Simulation summary

| Compound | Space group | System | Theory | Result | lab value |
|---|---|---|---|---|---|
| Na2Cs2Sb2O5 | Cm | - | PBE | hole mass (harmonic mean over directions) 2.634 m_e | - |
| NbSeS | P-3m1 | - | r2SCAN+D3(BJ) | density 5.426 g/cm³; mean distance to the nearest neighbour 2.533 Å; lattice constant a 3.392 Å; lattice constant c 25.06 Å; mean distance from the Nb site to its 6 nearest neighbours 2.534 Å | - |
| TiHf2Sr3O9 | P4/mmm | - | r²SCAN | volume 13.3 Å³ per atom | - |
| Al6CuPt2NiCo2 | Pmm2 | uniaxially strained by +2.4% along [001] | MACE-MPA-0 (machine-learned potential) | energy relative to the unstrained cell 2.445 meV/atom; uniaxial stress, positive in tension 2.675 GPa | - |
| ordered Sn0.25Ge0.75Se0.5Te0.5 | Pm | - | rev-vdW-DF2 | shortest distance from Sn to its first shell of neighbours 2.769 Å; longest distance from Sn to its first shell of neighbours 2.831 Å | - |
| MoHfN2 | P-6m2 | ε_biax = -2% in the (0001) plane | PBEsol | volume 10.4 Å³ per atom | - |
| LuIn2Ga | P4/mmm | - | SevenNet-0 (machine-learned potential) | formation energy -0.38 eV per atom | - |
| Cd3BeS2Se2 | P3m1 | +1% biaxial strain parallel to (11-20), zero out-of-plane strain | HSE06@PBE | calculated smallest direct gap 1.701 eV | - |
| ordered Cd0.5Zn0.5Te | P3m1 | -2.4% biaxial strain parallel to (0001), zero out-of-plane strain | PET-OMat-S (machine-learned potential) | lowest optical phonon at the zone centre (negative if imaginary) 32.25 cm⁻¹ | - |
| Nb2TaHfN4 | P3m1 | P3m1 chemical order, 10% hetero-pairs | PET-OMat-S (machine-learned potential) | bulk modulus 314 GPa | - |
| ordered W0.5Mo0.5Se2 | P-6m2 | constrained to the WMoS4 lattice | PBEsol | calculated band gap 0.52 eV | W0.5Mo0.5Se2 (monolayer, P63/mmc): optical gap 1.65 eV (monolayer, 12 K, photoluminescence) |
| AlB2-type tungsten diboride | - | - | LDA | density of states within about 0.4 eV of the Fermi level 0.440 states/eV per atom | - |